| Crystal | Space group | Functional | Result | lab value |
|---|---|---|---|---|
| KOs(PO4)2 | R-3 | HSE06 | calculated direct gap Eg^dir 2.40 eV | - |
| Rb2LaYTe4 | P2/m | HSE06 | calculated direct gap Eg^dir 2.10 eV; calculated energy gap including spin-orbit interaction 1.78 eV; calculated minimum direct band gap with spin-orbit coupling 1.80 eV | - |
| Sc6PuO12 | R-3 | HSE06 | calculated direct gap Eg^dir 2.80 eV | - |
| CaMgSn | P-62m | HSE06 | calculated direct gap Eg^dir 0.14 eV; calculated energy gap including spin-orbit interaction 0.00 eV | - |
| monoclinic GaTe | C2/m | GW (G0W0@r2SCAN) | calculated direct gap Eg^dir 1.95 eV; Z factor at the valence band edge 0.78; spectral weight of the quasiparticle peak at the CBM 0.79; calculated energy gap including spin-orbit interaction 1.88 eV; calculated minimum direct band gap with spin-orbit coupling 1.90 eV | band gap 1.69 eV, band gap 1.8 eV (layered, 0 K) |
| SrZn2Ti2O7 | Imm2 | HSE06 | calculated direct gap Eg^dir 4.84 eV; calculated energy gap including spin-orbit interaction 4.17 eV | - |
| KCe2S4 | Fd-3m | HSE06 | calculated direct gap Eg^dir 1.15 eV | - |
| Na3Ca3AlP4 | P6_3mc | HSE06 | calculated direct gap Eg^dir 1.91 eV; calculated energy gap including spin-orbit interaction 1.91 eV | - |